Simulation summary

| compound | space group | system | functional | remark | cell volume per atom [Å³ per atom] | experiment |
|---|---|---|---|---|---|---|
| rhombohedral Mg2GeSiO6 | R3, #146 | - | DFT-PBEsol | - | 9.3 | - |
| Ni2MnSi | Fm-3m | - | DFT-PBEsol | - | 11.1 | - |
| orthorhombic Ca3Mn2O7 | Cmcm, #63 | (001) biaxial strain, ε = -3.6% | DFT-PBEsol | - | 10.5 | unstrained Ca3Mn2O7 (Cmcm): volume = 11.21 Å³/atom (diffraction) |
| Pb5STe4 | I4/mmm | at 1.5 GPa | GFN1-xTB (tight binding) | - | 28.3 | - |
| rhombohedral LiBiTiSnO6 | R3, #146 | +1.5% uniaxial strain parallel to [11-20] | DFT-PBEsol | - | 12.0 | - |
| orthorhombic Ba2ZnGeO5 | Pmm2, #25 | - | MACE-MPA-0 (machine-learned potential) | - | 16.3 | - |
| α-divanadium pentoxide | - | (001) biaxial strain, ε = -1.2% | MACE-MPA-0+D3(BJ) (machine-learned potential) | - | 13.0 | unstrained V2O5 (Pmmn): volume = 12.91 Å³/atom (diffraction) |
| hexagonal Mn2SbAs | P-6m2, #187 | - | DFT-PBE | - | 18.1 | - |
| Co2Te3 | R-3 | - | MACE-MPA-0 (machine-learned potential) | - | 20.9 | - |
| trigonal Sn4Ge2SeTe5 | P3m1, #156 | - | DFT-PBEsol | - | 28.6 | - |
| tetragonal hafnium zirconate | P-4m2, #115 | (001) biaxial strain, ε = -1.5% | DFT-r2SCAN | - | 10.9 | - |
| orthorhombic Nd2NiP2 | Cmc21, #36 | - | DFT-PBE | - | 21.4 | - |
| trigonal AgInAsCl | P3m1, #156 | - | DFT-r2SCAN | - | 28.1 | - |
| hexagonal Mn5Si3 | P63/mcm, #193 | - | DFT-PBE | - | 11.3 | volume = 12.44 Å³/atom (diffraction) |
| tetragonal LuMn2AlAs | I4mm, #107 | - | SevenNet-0 (machine-learned potential) | - | 16.2 | - |
| orthorhombic HfZr3S8 | Pmmm, #47 | - | DFT-PBE | - | 20.4 | - |
| monoclinic Hf4AuAgAl6 | C2/m, #12 | - | DFT-PBE | - | 17.6 | - |
| monoclinic Zn4Te3S | Cm, #8 | +3% uniaxial strain parallel to [010] | Stillinger-Weber (force field) | - | 26.4 | - |
| S | Pbam | +2% uniaxial strain along [001] | DFT (LDA) | - | 19.0 | unstrained S (Fddd): volume = 25.52 Å³/atom (diffraction) |
| LiInO2 | P-6m2 | - | DFT-r2SCAN | - | 12.3 | - |
| orthorhombic NbTiV2Si4 | Pmmm, #47 | (010) biaxial strain, ε = +2% | DFT-PBEsol | - | 13.9 | - |
| orthorhombic TiPtSi2 | Pmn21, #31 | (001) biaxial strain, ε = +2% | PET-MAD-S 1.6 (machine-learned potential) | - | 15.8 | - |
| tetragonal barium dicarbide | I4/mmm, #139 | - | DFT-PBEsol | - | 22.3 | - |
| trigonal K2PtC2 | P-3m1, #164 | - | PET-OMat-S (machine-learned potential) | - | 24.6 | - |
| rhombohedral Sn3GeTe4 | R3m, #160 | - | PET-OMat-S (machine-learned potential) | - | 32.5 | - |
| trigonal Ni2Ga3 | P-3m1, #164 | - | DFT-PBEsol | - | 13.6 | volume = 13.89 Å³/atom (diffraction) |
| CuAu-ordered Ga2AsP | - | (001) biaxial strain, ε = +2% | DFT-PBE | - | 22.7 | - |
| VPt3 | Pm-3m | - | PET-OMat-S (machine-learned potential) | - | 15.0 | volume = 14.59 Å³/atom (diffraction) |
| tetragonal AgSbNb2O7 | I-4m2, #119 | under an applied pressure of 2.5 GPa | DFT-PBE | - | 14.6 | - |
| trigonal GaAlN2 | P3m1, #156 | - | rSCAN | - | 11.1 | - |
| Ta7Co6B8 | P6/m | - | DFT-PBE | - | 10.7 | - |
| MoCrNi2 | P4/mmm | - | DFT-PBE | doubtful | 12.2 | - |